Computed values

1. Fe2Ge, (110) film, about 11 Å thick, with Ru for the outermost Fe: BEEF-vdW workfunction 4.64 eV
2. ZrTiPd2 (space group P4/mmm): DFT (LDA) mean density of states in a window of roughly ±0.4 eV centred on E_F 1.098 states/eV per atom
3. AgZnAsO4(100) surface (space group I-4), t_film = 7.5 Å: HISS+SOC theoretical min. direct gap 3.714 eV
4. CoFCl (space group P2_1/m): DFT (r2SCAN) (remark: doubtful) hole conductivity effective mass (directional harmonic mean) 7.427 m0
5. alpha′-Ag3In, Bi_In, on 1 of 8 sublattice sites: HISS (remark: doubtful) mean density of states in a window of roughly ±0.4 eV centred on E_F 0.279 states/eV per atom
6. MgY3Ag4 (space group P4/mmm): HSE12 mean density of states in a window of roughly ±0.4 eV centred on E_F 0.553 states/eV per atom
7. KSn2Se2S2 (space group P1): LC-ωPBE theoretical electronic band gap 7.09 eV
8. YScCu2(110) surface (space group P4/mmm), t_film = 4.7 Å: DFT (LDA) workfunction 2.63 eV
9. Sc2GaAlN4 (space group I-4), N_i (q = 0), supercell size: 32 atoms: DFT-PBEsol cell spin magnetic moment 1 Bohr magnetons, largest on-site spin moment 0.160 Bohr magnetons
10. Cd2HgO3(10-10) surface (space group R-3m), t_film = 4.9 Å: hybrid DFT (HSE06) workfunction 5.20 eV
11. Pt2Sn5, (10-11) film, about 8 Å thick, with Ga for the outermost Sn: SG4 mean density of states in a window of roughly ±0.2 eV centred on E_F 0.521 states/eV per atom
12. BeMg3S4 (space group I-42m): DFT (r2SCAN) electron effective mass m* 0.43 m0
13. In4SbTe3 (space group I4/mmm): DFT (r2SCAN) lattice parameter a 6.198 Å, lattice parameter c 12.32 Å, density 6.763 g/cc, average nearest-neighbour interatomic distance 3.060 Å, minimum atomic pair distance r_min 3.021 Å
14. BaLaAu4(11-20) surface (space group P6/mmm), t_film = 7.1 Å: DFT (r2SCAN) workfunction 3.39 eV
15. Ti2Sn (space group Pnma): DFT (r2SCAN) cell volume per atom 18.3 Å³ per atom [experimental value: Ti2Sn (P63/mmc): volume 17.81 Å³/atom (diffraction)]
16. Heusler MnCo2Sn, Na_Sn, on 1 of 8 sublattice sites: DFT (r2SCAN) lattice parameter a 5.947 Å, avg. dopant–NN distance (8 neighbors) 2.596 Å, relative change in volume per atom -0.178 %
17. pyrite-type GeN2 (space group Pa-3), Au substituting for Ge, 1 in 8: DFT (LDA) (remark: doubtful) cell spin magnetic moment 0.273 Bohr magnetons, largest on-site spin moment 0.093 Bohr magnetons
18. SnSeTe(110) surface (space group Pnma), t_film = 7.8 Å: DFT-PBEsol workfunction 4.76 eV
19. LuB2C (space group Pbam), N substituting for C, 1 in 8: PET-MAD-S 1.6 (machine-learned potential) substitution energy E_sub -0.65 eV
20. Ru3CoNi2(010) surface (space group Cm), t_film = 3.9 Å: BEEF-vdW mean density of states in a window of roughly ±0.2 eV centred on E_F 1.344 states/eV per atom, spin polarization near the Fermi level -8.72 %, largest on-site spin moment 1.805 Bohr magnetons
21. WMo2Se4Te2 (space group Cm), 2D sheet, N = 2 layers: r2SCAN+D3(BJ) average nearest-neighbour interatomic distance 2.569 Å, vertical height h between the lowest and highest atoms 10.30 Å, mean interlayer spacing ⟨d⟩ 6.759 Å
22. Ir2PdZn4 (space group I4/mmm), Cu substituting for Pd, 1 in 4: DFT-PBEsol mean density of states in a window of roughly ±0.4 eV centred on E_F 0.272 states/eV per atom
23. Zr6IrSb2 (space group P-62m): hybrid DFT (HSE06) (remark: doubtful: it includes the strain energy of another functional's geometry) enthalpy of formation -0.84 eV/atom
24. GeSi7 (space group C2/m), P_Ge, on 1 of 6 sublattice sites: MS1 (remark: doubtful: it includes the strain energy of another functional's geometry) substitution energy E_sub 0.50 eV